Computed values

At the PET-OMAD-S+D3(BJ) (machine-learned potential) level, Ga3AlP3As (Amm2) (+2.4% uniaxial deformation along [100], cell otherwise fixed) shows an energy difference ΔE with respect to the unstrained lattice of 5.058 meV per atom and a σ (uniaxial, tension positive) of 3.297 GPa.
At the SCAN level, Ba3SrTa2O9 (P63/mmc) (remark: doubtful) shows a conduction-band effective mass of 1.25 m_0.
At the PBEsol level, Ba2AlNbO6 (P4/mmm) shows a frequency of the lowest Γ-point optical mode (negative values denote imaginary frequencies) of 64.28 cm^-1.
According to HSE06@PBE, In2AlGaN4 (Cm) (-1% biaxial strain in the (100) plane) has a computed minimum direct band gap of 1.974 eV.
According to PBE, HfSnS4 (Cmmm) (under biaxial strain of +1% in the (001) plane) has an energy difference ΔE with respect to the unstrained lattice of 1.469 meV per atom and a ⟨σ_∥⟩ (tension positive) of 1.077 GPa.
At the PET-MAD-S 1.6+D3(BJ) (machine-learned potential) level, GaS (R3m) (in the GaSe lattice) (remark: without LO-TO splitting) shows a maximum zone-center phonon frequency (no LO-TO splitting) of 333 cm^-1. Measurements on GaS (3-layer polytype, R3m) find a highest zone-centre phonon of 358.7 cm⁻¹ (nanostructure, Raman).
At the PBE level, sinoite (Si2N2O) shows a computed minimum direct band gap of 4.921 eV.
At the PBE level, WMoO2S2 (P-6m2) (+2% (0001) biaxial strain, out-of-plane dimension fixed) shows a density of states within about 0.2 eV of the Fermi energy of 0.138 states/eV per atom.
According to PBEsol, TiGe2S2O4 (P1) (remark: doubtful) has a conduction-band effective mass of 4.74 m_0.
According to PBE+D3(BJ), alpha-quartz SiO2 (P3221) (at 5 GPa) has a computed energy gap of 6.05 eV. Experimentally, SiO2 (quartz, P3121) at ambient pressure has a band gap of 9.0 eV (approximate).
According to revPBE+D3(BJ), KCaCO3F (P-6m2) (in the KSrCO3F lattice) has a computed energy gap of 4.28 eV.
At the LDA level, hcp Nb shows a density of states within about 0.2 eV of the Fermi energy of 1.316 states/eV per atom.
At the PBE+U level, Ag2Pb2Ni3O6 (P-31m) shows a largest atomic spin magnetic moment of 1.470 Bohr magnetons.
According to LDA, eta2-AlCu (C2/m) (under biaxial strain of -2.4% in the (001) plane) has a distance from aluminum to the furthest atom in its first coordination sphere of 3.099 Å and an ε_zz (z normal to the (001) plane) of 2.424 %.
At the LDA level, Pb2Ag2CTe (P-6m2) shows a density of states within about 0.2 eV of the Fermi energy of 0.292 states/eV per atom.
According to r2SCAN, BiNbO4 (Cmmm) has an average volume per atom of 14.1 Å³ per atom. As measured, BiNbO4 (P-1) has a volume of 13.55 Å³/atom (diffraction).